MgZn3Y2Si4 (Fmmm); HSE06; volume: 18.2 Å³/atom
Pt4I3Br5 (P1); r2SCAN; formation energy: -0.40 eV per atom
Pb4SiGe3 (P3m1); r2SCAN+D3(BJ); volume: 31.1 Å³/atom
NbTiCN (P-3m1); PBEsol; single-crystal elastic constant C33: 676.1 GPa; single-crystal elastic constant C44: 138.5 GPa; ν (Hill average): 0.248; aggregate compressional wave velocity VP: 8.850 km s⁻¹; polycrystalline shear wave velocity: 5.123 km s⁻¹; ΘD (elastic): 772.4 K; vs expt.: NbTiCN (alloy, Fm-3m): Poisson's ratio = 0.22 (sound velocity)
CrIr3 (Pm-3m), +1% uniaxial strain along [111]; optB86b-vdW; density of states N(E) averaged over approximately EF ± 0.2 eV: 0.743 states/eV per atom; average band velocity magnitude at EF: 5.469 10⁵ m/s; spin polarisation near the Fermi level: 41.75 %; max. atomic spin moment ms: 1.686 μ_B; strain energy per atom: 2.653 meV/atom; uniaxial stress (tension positive): 6.276 GPa
CdLiPTe4 (I-4), ε_[110] = -2.4%, uniaxial; PBEsol; strain energy per atom: 0.776 meV/atom; uniaxial stress (tension positive): -0.334 GPa
CuVTa2 (P42/mmc); optB88-vdW; density of states N(E) averaged over approximately EF ± 0.4 eV: 1.207 states/eV per atom; spin polarisation near the Fermi level: 4.72 %; max. atomic spin moment ms: 0.482 μ_B
KRbLaBiSe4 (P2/m); PET-MAD-S 1.6 (machine-learned potential); polycrystalline shear wave velocity: 1.936 km s⁻¹; ΘD (elastic): 200.8 K
WMoTe4 (P-6m2), 1/1 superlattice; r2SCAN+rVV10 (remark: doubtful); harmonic mean of the directional hole effective masses: 1.292 m₀
CrLiBr4 (I-4); AM05+SOC; magnetization M: 0.00 μ_B/atom
GaZn2Rh6Hf3 (Immm); r2SCAN+SOC; calculated band gap: 0.00 eV
InMn2AgTe4 (I-42m), ε_biax = -0.75% in the (001) plane; mBJ; max. atomic spin moment ms: 4.165 μ_B
wurtzite-derived Mg2SbN3 (Cmc21), -2.4% uniaxial strain along [001], other dimensions held; PBEsol; strain energy per atom: 4.515 meV/atom; uniaxial stress (tension positive): -4.249 GPa
TaW3N4 (Pm); SG4; density of states N(E) averaged over approximately EF ± 0.2 eV: 0.564 states/eV per atom
BaCO3 (Imm2); BEEF-vdW; formation energy: -2.34 eV per atom; vs expt.: BaCO3 (Pnma): formation enthalpy = -1216 kJ/mol, or -2.521 eV/atom (298 K)
Nb2KRbO6 (R3m); MACE-MPA-0 (machine-learned potential) (remark: without LO-TO splitting); highest Γ-point phonon frequency: 845 cm-1
Mo4B2SnGe (P-6m2); r2SCAN-L; formation energy: -0.15 eV per atom
Ge5STe4 (R3m); r2SCAN (remark: without LO-TO splitting); highest Γ-point phonon frequency: 290 cm-1
ScBi2SbS6 (P1), -1.2% uniaxial strain along [001]; r2SCAN; strain energy per atom: 0.540 meV/atom; uniaxial stress (tension positive): -0.564 GPa
PbAgSeI (R3m); AM05; calculated band gap: 1.15 eV
Ga5P4Sb (Cm); GFN1-xTB (tight binding); polycrystalline shear wave velocity: 2.893 km s⁻¹; ΘD (elastic): 334.5 K
Ti4N3 (Cmmm), ε_[010] = -1.5%, uniaxial; HSEsol; calculated band gap: 0.00 eV
InK2Br5 (C2); r2SCAN; frequency of the lowest Γ-point optical mode (negative values denote imaginary frequencies): 29.13 cm-1; orientationally averaged electronic relative permittivity εr,∞: 2.606; direction-averaged n(0): 1.614
B2AsN (P-4m2), ε_biax = +0.5% in the (001) plane; rev-vdW-DF2 (remark: doubtful: the gap is so narrow that the bands may be crossed or inverted); calculated band gap: 0.03 eV
Al3GaN2P2 (P3m1); PBEsol (remark: without LO-TO splitting); highest Γ-point phonon frequency: 687 cm-1
SrBa2O3 (Cmcm), pressure: 4.5 GPa; r2SCAN; frequency of the lowest Γ-point optical mode (negative values denote imaginary frequencies): 95.25 cm-1; orientationally averaged electronic relative permittivity εr,∞: 4.117; direction-averaged n(0): 2.029
AlB2-type CrB2; HSE06; magnetization M: 0.76 μ_B/atom
AuMnHf2 (P4/mmm), using the Hf2MoAu cell parameters; TPSS; density of states N(E) averaged over approximately EF ± 0.2 eV: 0.647 states/eV per atom; average band velocity magnitude at EF: 3.891 10⁵ m/s
Be2LiKSb2 (P-3m1); mBEEF; volume: 22.0 Å³/atom
GeS2 (I-42d); DD-r2SCANH; calculated band gap: 4.10 eV; vs expt.: GeS2 (amorphous): optical gap = 3.15 eV
MoV4Zr (F-43m); GAM (remark: without LO-TO splitting); highest Γ-point phonon frequency: 365 cm-1
Cu4W (R-3m); PBEsol (remark: without LO-TO splitting); highest Γ-point phonon frequency: 254 cm-1